Simulation summary

| Formula | Symmetry | System | Functional | Remark | Result | observed |
|---|---|---|---|---|---|---|
| wolframite-type InTaO₄ | - | neutral tantalum vacancy defect, 24-atom simulation cell | GGA-PBE | doubtful | calculated max. energy gap near EF 2.948 eV | - |
| 4H-CdI2 | P63mc | Se substituting for I (site 1 of 2), 1 in 16 | r2SCAN+D4 | - | calculated max. energy gap near EF 2.309 eV; calculated highest occupied to lowest unoccupied eigenvalue gap 0.000 eV | CdI2 (P63mc): band gap = 3.2 eV (an indirect gap, at an unstated temperature, by optical absorption, on a single crystal) |
| TiSiO₄ | #31 | - | HSE | - | calculated E_gap 3.2 eV | - |
| GaAl₃N₃P | #156 | - | PET-OMAD-S (machine-learned potential) | - | E_form -0.8 eV atom⁻¹ | - |
| Hf₃Ge₃N₈ | #44 | oxygen-for-nitrogen substitution (next to 2 Ge and 2 Hf), 1 in every 16 substituted | r2SCAN+D3(BJ) | - | calculated max. energy gap near EF 1.208 eV; calculated highest occupied to lowest unoccupied eigenvalue gap 0.000 eV | - |
| AlBN₂ | #26 | mercury-for-aluminum substitution, doped with 12.5% mercury | GGA-PBEsol | - | net spin magnetization integrated over the cell 0.974 Bohr magnetons; maximum site-projected spin moment 0.164 Bohr magnetons | - |
| GaAlNP | #156 | neutral gallium-on-nitrogen antisite, 36-atom supercell, referenced to the pure elements | GGA-PBEsol | - | E_form 2.9 eV | - |
| TiGe2SiO8 | Pmmn | - | HSE | - | calculated E_gap 3.5 eV | - |
| Ba₂N | #166 | - | r²SCAN | doubtful: it includes the strain energy of another functional's geometry | E_form -0.6 eV atom⁻¹ | - |
| CoFe | #65 | (100)-oriented surface, thickness t = 9.9 Å | DFT-LDA | doubtful: it includes the strain energy of another functional's geometry | surface energy γ 3.4 J m⁻² | - |
| Si3GeO8 | C2 | - | revPBE | doubtful: it includes the strain energy of another functional's geometry | E_form -2.1 eV atom⁻¹ | - |
| TiO2(B) | C2/m | (110) surface, 7.1 Å film | GGA-PBEsol | - | electron affinity 4.5 eV | TiO2 (phase not stated): electron affinity = 4.8 eV (single crystal, (110) face, derived from measured work function minus bulk Fermi level depth, UPS and conductivity) |
| Hf5CN4 | R-3m | neutral Hf vacancy (site 2 of 3), 30-atom cell, from the pure elements | PET-OMat-S (machine-learned potential) | - | E_form 2.0 eV | - |
| CdZnO₂ | #156 | - | MACE-MPA-0 (machine-learned potential) | - | volume per atom 15 Å^3/atom | - |
| Mo₃VS₈ | #187 | bromine-for-sulfur substitution (site 2 of 4), doped with 12.5% bromine | PBE+D3(BJ) | - | unit-cell parameter a 3.161 Å; c lattice constant 24.30 Å; average distance from the impurity site to the 3 nearest atoms 2.506 Å; per-atom volume change ΔV/V0 2.676 % | - |
| ScBi2FeO6 | R3 | Cl substituting for O (site 1 of 2), 16.7% Cl | GGA-PBEsol | not the ground state | net spin magnetization integrated over the cell 4.009 Bohr magnetons; maximum site-projected spin moment 3.172 Bohr magnetons | - |
| SnSi₂Ge₃ | #119 | (100)-oriented surface, slab thickness 4.1 Å, H-passivated | HSE | - | electron affinity 2.9 eV | - |
| InGa4P5 | Cm | (010) surface, 7.8 Å film | GGA-PBEsol | - | electron affinity 4.2 eV | - |
| zinc-blende CuI | - | - | SevenNet-l3i5 (machine-learned potential) | - | volume per atom 28 Å^3/atom | volume = 29.08 Å³/atom (diffraction) |
| Ni3In2Bi2 | C2/m | (001) surface, 5.2 Å film | GGA-PBE | - | average nearest-neighbor distance ⟨dNN⟩ 2.638 Å; z_max − z_min of the slab's atomic positions 3.595 Å; shortest interatomic distance 2.619 Å | - |
| ScGe₂SbS₅ | #156 | free-standing 2D crystal, 1L | rVV10 | doubtful | electron effective mass m* 3.08 mₑ | - |
| Ba₃SrCa₂Mo₂O₁₂ | #115 | - | GGA-PBE | - | E_form -2.7 eV atom⁻¹ | - |
| NbS₂Br₂ | #2 | - | HSE06@PBE | - | calculated lowest direct band-gap energy E_dir 2.392 eV | - |
| La₆In₂CO | #123 | nitrogen-for-oxygen substitution, 1 in every 4 substituted | r²SCAN | doubtful: it includes the strain energy of another functional's geometry | energy of substitution 2.8 eV | - |